DFT results

Cu2Ga4Sc (R-3m, rhombohedral), in the ScIr2Ga4 lattice
functional: HSE12s
electronic DOS in a window of about ±0.2 eV centered on the Fermi energy: 0.273 states/eV per atom

In2N4ScY (I-4m2, tetragonal), (001) biaxial strain, ε∥ = +4.5%, ε⊥ = 0
functional: B1WC
computed bandgap: 1.81 eV

MgZrZn2 (Fm-3m)
functional: PBEsol
electronic DOS in a window of about ±0.2 eV centered on the Fermi energy: 0.318 states/eV per atom
average electron speed at the Fermi level: 5.451 10⁵ m/s
orientationally averaged unscreened plasma frequency: 4.093 eV
⟨ρλ⟩ (orientational average): 19.36 10⁻¹⁶ Ω m²

YZrAl (P4/nmm)
functional: r2SCAN+SOC
formation energy: -0.32 eV/atom

Mg2Zn2S3Te (Amm2), -3.6% uniaxial strain along [010]
functional: r2SCAN
static relative permittivity: 8.1

AuSb2 (Pnnm)
functional: SCAN+rVV10
electronic DOS in a window of about ±0.2 eV centered on the Fermi energy: 0.433 states/eV per atom

Ba2In4O9Sr (R32, rhombohedral)
functional: AM05
remark: doubtful: it includes the strain energy of another functional's geometry
formation energy: -1.95 eV/atom

GeS2 (P42/nmc)
functional: r2SCAN+D3(BJ)
V/N: 22.1 Å^3/atom
measured: GeS2 (I-42d): volume 22.88 Å³/atom (diffraction)

Cr3Si-type PtV3, (001) biaxial strain, ε = +2.4%
functional: MEAM (force field)
lowest Γ-point phonon frequency excluding acoustic modes (imaginary reported as negative): 99.14 cm⁻¹

C2CuN2Se2 (P-1, triclinic)
functional: PBEsol+DMFT
computed bandgap: 0.00 eV

Al2GeO (I-42d, tetragonal)
functional: PBEsol
remark: without LO-TO splitting
highest phonon wavenumber at q = 0 (without LO–TO splitting): 462 cm⁻¹

AgInSiTe4 (I-4, tetragonal)
functional: PBEsol
V/N: 30.7 Å^3/atom